Within HSE, Ca₂NiPtGa (Imm2, No. 44) is found to have a calculated E_gap of 0.0 eV.
Within WC, Cs2ZnF5 (P4/mmm) (+1% biaxial strain in the (001) plane) (remark: doubtful: the average over energy may be far from the value at the Fermi level itself, and can even change the other way) is found to have a density of states within about 0.2 eV of the Fermi energy of 0.879 states/eV per atom.
Ba₂LaRuO₆ (R3̄, No. 148) (uniaxial strain ε = +2% along [112̄0]) was studied in r²SCAN (remark: not the ground state), where its cell volume per atom equals 16 Å³/atom. When unstrained Ba2LaRuO6 (P-1) is measured, the volume is 15.59 Å³/atom (diffraction).
half-Heusler MgCuSb (F-43m) was studied in r²SCAN, where its density equals 5.880 g/cm³, its mean nearest-neighbor separation equals 2.679 Å, its a-axis lattice constant equals 6.186 Å and its ⟨dNN⟩ (Cu site, 8-fold coordination) equals 2.679 Å. Experiment gives it a = 6.15 Å.
B₃As₂Sb (Imm2, No. 44) (uniaxial strain ε = +3% along [010]) was studied in MACE-MPA-0 (machine-learned potential), where its cell volume per atom equals 15 Å³/atom.
Sn (Cmcm) was studied in LDA, where its density of states within about 0.4 eV of the Fermi energy equals 0.110 states/eV per atom.
CuRh2Pt (I-4m2) was studied in GGA-PBEsol, where its electrical resistivity at 300 K equals 8 μΩ cm.
NaLi2ScP2 (P-3m1) was studied in mBJ, where its effective mass of electrons equals 0.71 m_0.
antifluorite Na2Se (Fm-3m) was studied in PET-MAD-S 1.6+D3(BJ) (machine-learned potential), where its average lattice thermal conductivity at room temperature equals 5.878 W/(m K) and its average lattice thermal conductivity of the isotopically pure crystal at room temperature equals 5.964 W/(m K).
NbPd₂Al (P4/mmm, No. 123) (at 2 GPa) was studied in HISS, where its density of states within about 0.2 eV of the Fermi energy equals 0.437 states/eV per atom and its average band velocity magnitude at EF equals 6.092 10⁵ m/s.
ε-Bi₂O₃ (+3% (100) biaxial strain) was studied in DD-r²SCANH, where its calculated minimum direct band gap equals 4.047 eV. As measured, unstrained Bi2O3 (β, tetragonal, P-421c) has a band gap of 2.58 eV.
Within HSE06+D3(BJ), ZnTlF₆ (P1̄, No. 2) (cell parameters taken from HgTlF₆) is found to have a calculated E_gap of 0.0 eV.